## GeKTe5Tl (#140)
hybrid DFT (HSE06) results
theoretical E_gap: 0.33 eV

## Al6C3N2 (#166)
DFT (r2SCAN) results
theoretical E_gap: 0.90 eV

## SrGaSiH (P3m1)
r2SCAN+rVV10 results
theoretical E_gap: 0.65 eV

## ordered ZnSnSb0.5P1.5 (#5)
DD-r2SCANH with spin-orbit coupling results
theoretical E_gap: 1.00 eV

## O13Sc2Te5 (#2)
HSE06+D3 results
theoretical E_gap: 4.12 eV

## Ni2Si3Zr2 (#63)
DFT (r2SCAN) results
theoretical E_gap: 0.00 eV

## CuKSn3 (#107)
DFT (r2SCAN) results
theoretical E_gap: 0.00 eV

## double perovskite strontium yttrium niobate
G0W0 with spin-orbit coupling results
theoretical E_gap: 5.41 eV
lab value: band gap 3.9 eV (powder, diffuse reflectance)